Simulation summary

Task: estimate the DFT-LDA result for TiNiAl2 in Pmn2_1.
Answer: density of states within about 0.2 eV of the Fermi level 0.725 states/eV per atom

Q: What does GGA-PBE give for InGaNAs in P3m1 (+3.6% strain along the [1-100] axis, no transverse cell relaxation) (remark: doubtful: it includes the strain energy of another functional's geometry)?
A: The energy relative to the unstrained cell is -10.17 meV/atom.

Task: estimate the GGA-PBE result for a 2D sheet of ZrTiSn2S8 (biaxial in-plane strain ε = -3%).
Answer: work function 6.23 eV

Task: estimate the GGA-PBEsol result for 10H-silicon carbide in P3m1 (uniaxial strain ε = +1% along [0001]).
Answer: hole mass (harmonic mean over directions) 0.716 m_e, energy relative to the unstrained cell 1.614 meV/atom and uniaxial stress, positive in tension 5.261 GPa
Experiment gives SiC (6H, P63mc) a hole mass of 1 m_e (p-type, Hall measurements).

Q: What does MACE-MPA-0 (machine-learned potential) give for PtCo2Pd5 in Pm?
A: The shear modulus (Hill average) is 67.45 GPa and the Young's modulus (Hill average) is 179.7 GPa.

Task: estimate the PET-MAD-S 1.6+D3(BJ) (machine-learned potential) result for chalcopyrite CuGaS2 in I-42d.
Answer: volume 18.3 Å³/atom
In the lab, it shows a volume of 18.75 Å³/atom (diffraction).

Q: What does GGA-PBE give for Zn3HgTe4 in R3m?
A: The volume is 31.3 Å³/atom.

Q: What does r²SCAN give for Ac3Si in P6_3/mmc?
A: The lattice constant a is 7.593 Å, the lattice constant c is 5.521 Å, the density is 8.543 g/cm³ and the mean distance to the nearest neighbour is 3.405 Å.

Task: estimate the DFT-LDA result for WHf3Se2Te6 in P3m1 (remark: doubtful: it includes the strain energy of another functional's geometry).
Answer: formation energy -0.57 eV/atom

Q: What does HSE06@PBE give for LuGaAl2O6 in R3 (-1.2% (10-10) biaxial strain)?
A: The calculated band gap is 5.79 eV.

Q: What does PET-MAD-S 1.6 (machine-learned potential) give for HfTi2NbN4 in P4mm?
A: The volume is 10.5 Å³/atom.

Q: What does MEAM (force field) give for Pd2Co3 in R-3m (+1.6% (001) biaxial strain)?
A: The energy relative to the unstrained cell is 6.265 meV/atom and the mean in-plane stress, positive in tension is 4.729 GPa.

Task: estimate the r²SCAN result for W4MoN5 in P-6m2.
Answer: density of states within about 0.2 eV of the Fermi level 0.520 states/eV per atom

Task: estimate the GGA-PBE result for iron(III) tantalate in F222.
Answer: net magnetic moment 0.00 μB/atom

Q: What does GGA-PBE give for copper indium oxide in P4mm?
A: The density of states within about 0.2 eV of the Fermi level is 0.361 states/eV per atom and the mean Fermi velocity is 4.946 10⁵ m/s.

Q: What does PBE+D3(BJ) give for Ga2S2Se in P-3m1 (P = 1 GPa) (remark: doubtful)?
A: The mean distance to the nearest neighbour is 2.326 Å and the shortest distance from Ga to its first shell of neighbours is 2.308 Å.

Task: estimate the PBE+D3(BJ) result for SnTe2 in P-3m1 (on the lattice of PtTe2).
Answer: lowest optical phonon at the zone centre (negative if imaginary) 164.4 cm⁻¹

Q: What does GGA-PBE give for VCo3N in Pm-3m (+0.5% biaxial strain in the (001) plane)?
A: The volume is 10.6 Å³/atom.

Q: What does PBE0@PBE give for a 2D sheet of ZrSn3S8 (-0.75% in-plane uniaxial strain perpendicular to the shortest lattice vector)?
A: The electron affinity is 5.24 eV.

Task: estimate the MACE-MPA-0 (machine-learned potential) result for WVC2 in Pmm2 ((001) plane strained biaxially by +3%, remaining dimensions unchanged).
Answer: energy relative to the unstrained cell 48.87 meV/atom and mean in-plane stress, positive in tension 24.71 GPa

Q: What does optB88-vdW give for FeCo2Ni in P4/mmm?
A: The density of states within about 0.2 eV of the Fermi level is 0.943 states/eV per atom, the mean Fermi velocity is 3.279 10⁵ m/s, the spin polarisation near the Fermi level is -61.21 % and the largest spin moment on one atom is 2.676 μB.

Task: estimate the HSE result for SrPbHf2O6 in P4/mmm.
Answer: calculated smallest direct gap 4.533 eV

Task: estimate the GGA-PBE result for AlBP2 in Pm (+1% uniaxial strain along [001], other dimensions held).
Answer: mean distance to the nearest neighbour 2.093 Å, shortest distance from B to its first shell of neighbours 1.975 Å and longest distance from B to its first shell of neighbours 2.221 Å

Task: estimate the SevenNet-0 (machine-learned potential) result for Sc2Zr2O7 in Fd-3m.
Answer: formation energy -3.22 eV/atom